DFT results

Within DFT-HSE06, orthorhombic Pd6AgAl2 (Fmmm) is found to have a theoretical E_gap of 0.0 eV.
Within DFT-PBEsol, tetragonal MoPt4Ni4 (I4/mmm) is found to have a theoretical E_gap of 0.0 eV.
Within PBE0, Cs3Rb2CuBiSb (R3m) (at 6 GPa) is found to have a theoretical E_gap of 2.3 eV.
Within DFT-r2SCAN, TiNbAl6 (Cmme) (at 4 GPa) is found to have a theoretical E_gap of 0.0 eV.
monoclinic P2TeSeS (C2/m) was studied in HSE06+D3(BJ), where its theoretical E_gap equals 1.0 eV.
hexagonal Sr2CuZn2Sb3 (P6_3/mmc) (at 1.5 GPa) was studied in HSE12, where its theoretical E_gap equals 0.4 eV.
cubic Cr7Ge (Pm-3) (biaxially strained by +2% in the (111) plane) was studied in DFT-HSE06, where its theoretical E_gap equals 0.0 eV.
Within DFT-HSE06, tetragonal Li2MnCl4 (I-42m) (biaxially strained by +2.4% in the (001) plane) is found to have a theoretical E_gap of 5.7 eV.
orthorhombic CoGaAl2 (Cmcm) (-3% (010) biaxial strain, out-of-plane dimension fixed) was studied in r2SCAN+rVV10, where its theoretical E_gap equals 0.0 eV.
Within DFT-HSE06, tetragonal Co2NiSn (P4/mmm) (constrained to the Co2NiGa lattice) is found to have a theoretical E_gap of 0.0 eV.
hexagonal Nb3MnO6 (P6_322) was studied in DFT-PBEsol, where its theoretical E_gap equals 0.0 eV.
trigonal Ti2TaSe2Te4 (P3m1) was studied in r2SCAN+rVV10, where its theoretical E_gap equals 0.0 eV.
Within B1WC, cubic Cs2LiYI6 (Fm-3m) (uniaxial strain ε = +1% along [110]) is found to have a theoretical E_gap of 4.0 eV.
As measured, unstrained PbS0.5Se0.5 (alloy, Fm-3m) has a band gap of 0.33 eV (300 K). tetragonal Pb2SeS (P4/mmm) (under +3% shear between [001] and [110]) was studied in CAM-B3LYP, where its theoretical E_gap equals 3.1 eV.
Within PBEsol+DMFT, tetragonal ScCoNiGe2 (I-4m2) is found to have a theoretical E_gap of 0.0 eV.
V2TiWS8 (Pmm2) was studied in HSE06+D3(BJ), where its theoretical E_gap equals 0.0 eV.
trigonal CsGeO6Cl (P312) (uniaxial strain ε = +1.6% along [11-20]) was studied in r2SCAN0, where its theoretical E_gap equals 5.2 eV.
orthorhombic Sr3VN3 (Cmcm) was studied in DFT-HSE06, where its theoretical E_gap equals 1.8 eV.
Experimentally, N2 (Pa-3) has an optical gap of 8.5 eV (film, 6 K, VUV absorption). hexagonal elemental nitrogen (N) (P6_3/mmc) was studied in DD-r2SCANH, where its theoretical E_gap equals 14.5 eV.
Within DFT-HSE06, tetragonal Mg4ZnSeTe4 (I-4m2) is found to have a theoretical E_gap of 2.8 eV.
Within DFT-HSE06, orthorhombic indium orthovanadate (at 10 GPa) is found to have a theoretical E_gap of 4.8 eV.
orthorhombic In8C4S2TeSe (Imm2) was studied in DFT-PBEsol, where its theoretical E_gap equals 0.0 eV.
monoclinic Sn3GeTe4 (P2/c) was studied in DFT-PBEsol, where its theoretical E_gap equals 0.0 eV.
tetragonal B2PAs (I-42d) was studied in PBEsol+D3(BJ), where its theoretical E_gap equals 1.0 eV.